Bi12SiO20 (I23): theory against experiment

Volume
- calculated, PBEsol: 15.48 Å³/atom
- calculated, optB88-vdW: 15.98 Å³/atom
- calculated, PBE: 16.46 Å³/atom
- calculated, r2SCAN+D4: 15.59 Å³/atom
- calculated, r2SCANh: 15.73 Å³/atom
- calculated, r2SCAN+D3: 15.53 Å³/atom
- calculated, optB86b-vdW: 15.71 Å³/atom
- calculated, HSE06: 15.93 Å³/atom
- calculated, PBE0: 15.9 Å³/atom
- calculated, MS2: 15.53 Å³/atom
- calculated, r²SCAN: 15.83 Å³/atom
- calculated, LDA: 14.91 Å³/atom
- calculated, BEEF-vdW: 16.73 Å³/atom
- calculated, vdW-DF2: 17.47 Å³/atom
- lab: 15.63 Å³/atom (diffraction)

C12
- calculated, optB86b-vdW: 30.8 GPa
- calculated, r²SCAN: 30.6 GPa
- calculated, r2SCANh: 30.7 GPa
- calculated, LDA: 35.7 GPa
- calculated, revTPSS: 28.8 GPa
- calculated, r2SCAN+rVV10: 33.9 GPa
- calculated, vdW-DF2: 24.9 GPa
- calculated, PBE0: 27.5 GPa
- calculated, HSE06: 26.7 GPa
- calculated, HSEsol: 31.5 GPa
- calculated, PBE: 24.7 GPa
- calculated, PBEsol: 30.5 GPa
- calculated, HSE06+D3: 32.3 GPa
- calculated, BEEF-vdW: 23.8 GPa
- lab: 30.2 GPa
- lab: 29.7 GPa (cubic, single crystal, 298 K)

Electronic dielectric constant
- calculated, HSE06: 5.23
- calculated, r2SCANh: 5.34
- calculated, r2SCAN shifted to the HSE06 gap with spin–orbit coupling: 5.29
- calculated, r2SCAN shifted to the HSE06 gap: 5.08
- calculated, r²SCAN: 5.63
- lab: 5.7 (long-wavelength limit of the refractive index squared)

Bulk modulus
- calculated, PBE: 51 GPa
- calculated, rVV10: 61.7 GPa
- calculated, SCAN: 69.4 GPa
- calculated, PBEsol: 62.8 GPa
- calculated, rev-vdW-DF2: 61.3 GPa
- calculated, r2SCAN+rVV10: 70 GPa
- calculated, HSE06: 57.2 GPa
- calculated, BLYP: 37.8 GPa
- calculated, vdW-DF2: 50.2 GPa
- calculated, r²SCAN: 63.3 GPa
- calculated, PBE0: 58.6 GPa
- calculated, LAK: 59.5 GPa
- calculated, LDA: 72 GPa
- calculated, vdW-DF3-opt2: 62.9 GPa
- lab: 63 GPa (powder, synchrotron X-ray diffraction under pressure)

Density
- calculated, r2SCAN+rVV10: 9.29 g/cm³
- calculated, HSE06: 9.02 g/cm³
- calculated, r²SCAN: 9.08 g/cm³
- calculated, r2SCANh: 9.14 g/cm³
- lab: 9.2 g/cm³ (sillenite)

Highest zone-center phonon (calculated without LO-TO splitting)
- calculated, r²SCAN: 835 cm⁻¹
- calculated, r2SCANh: 848 cm⁻¹
- calculated, HSE06: 838 cm⁻¹
- lab: 827 cm⁻¹ (single crystal, low-temperature Raman scattering)
- lab: 822 cm⁻¹ (90 K, infrared reflectivity)

Longitudinal speed of sound
- calculated, r²SCAN: 3.25 km/s
- lab: 3.83 km/s (298 K)

Static dielectric constant
- calculated, r2SCANh: 43.5
- calculated, HSE06: 52.8
- calculated, r²SCAN: 41.7
- lab: 56
- lab: 48.2 (295 K)
- lab: 55

Band gap
- calculated, GW (G0W0@r2SCAN): 3.83 eV
- calculated, DD-RSH-CAM with spin-orbit coupling, on the r2SCAN structure: 3.91 eV
- calculated, r2SCAN+rVV10, corrected for spin-orbit coupling: 2.54 eV
- calculated, r2SCAN with spin-orbit coupling, on the r2SCAN structure: 2.56 eV
- calculated, LDA: 2.35 eV
- calculated, LC-ωPBE, on the r2SCAN structure: 8.40 eV
- calculated, optB86b-vdW: 2.39 eV
- calculated, G0W0@r2SCAN, on the r2SCAN structure: 3.83 eV
- calculated, HISS, on the r2SCAN structure: 4.15 eV
- calculated, PBE0: 4.38 eV
- calculated, rVV10: 2.24 eV
- calculated, PBE: 2.43 eV
- calculated, PBEsol: 2.36 eV
- calculated, DD-r2SCANH with spin-orbit coupling: 3.73 eV
- lab: 3.25 eV (300 K, photocurrent excitation)
- lab: 3.2 eV (single crystal)

C44
- calculated, LDA: 29.7 GPa
- calculated, r²SCAN: 22.8 GPa
- calculated, HSE06: 16.2 GPa
- calculated, rVV10: 25.4 GPa
- calculated, r2SCAN+D4: 25.7 GPa
- calculated, PBEsol: 25.9 GPa
- calculated, optB86b-vdW: 26.8 GPa
- calculated, BEEF-vdW: 19.2 GPa
- calculated, revPBE+D3: 27.3 GPa
- calculated, HSE06+D3: 28.9 GPa
- calculated, LAK: 20.5 GPa
- calculated, PBE0: 17.2 GPa
- calculated, r2SCANh: 21.5 GPa
- calculated, PBE: 18.5 GPa
- lab: 24.7 GPa
- lab: 25 GPa (cubic, single crystal)